First-principles data

Hf4Ti2C3P3 (space group C2/c) was studied in r2SCAN, where its mean atomic volume equals 14.3 Å³ per atom. Within r2SCAN, YAuIn (space group P63/mmc) is found to have a mean atomic volume of 22.9 Å³ per atom. Experiment gives YAuIn (P-62m) a volume of 22.24 Å³/atom (diffraction). Within r2SCAN, Re4Ge7 (space group P-4c2) is found to have a mean atomic volume of 15.2 Å³ per atom. MnCoCuZn (space group F-43m) was studied in r2SCAN, where its mean atomic volume equals 12.3 Å³ per atom. Co3PtAl4 (space group P4/mmm) was studied in r2SCAN, where its mean atomic volume equals 12.2 Å³ per atom. α-sodium ferrite (space group R-3m) was studied in r2SCAN+U, where its mean atomic volume equals 10.6 Å³ per atom. In the lab, NaFeO2 (Pna21) shows a volume of 13.60 Å³/atom (diffraction). LaRh2O6 (space group P-31m) was studied in r2SCAN, where its mean atomic volume equals 13.3 Å³ per atom. C12H11CdN9O3 (space group C2) was studied in r2SCAN+rVV10, where its mean atomic volume equals 11.0 Å³ per atom. Sc5CoAg2 (space group Pbam) was studied in r2SCAN, where its mean atomic volume equals 20.0 Å³ per atom. Within r2SCAN, YInSn2 (space group I4/mmm) is found to have a mean atomic volume of 25.4 Å³ per atom. Within r2SCAN, Sr6PN2F3 (space group C2/m) is found to have a mean atomic volume of 21.7 Å³ per atom. ordered Ta7W0.5Mo0.5 (space group P4/mmm) was studied in r2SCAN, where its mean atomic volume equals 17.7 Å³ per atom. La2Ru2Si (space group C2/c) was studied in r2SCAN, where its mean atomic volume equals 21.6 Å³ per atom. MnNiP6 (space group C2/m) was studied in r2SCAN, where its mean atomic volume equals 14.9 Å³ per atom. Within r2SCAN+rVV10, DyUSe4 (space group C2/m) is found to have a mean atomic volume of 29.8 Å³ per atom. Within r2SCAN+rVV10, ZrAt2Br (space group Cmcm) is found to have a mean atomic volume of 37.7 Å³ per atom.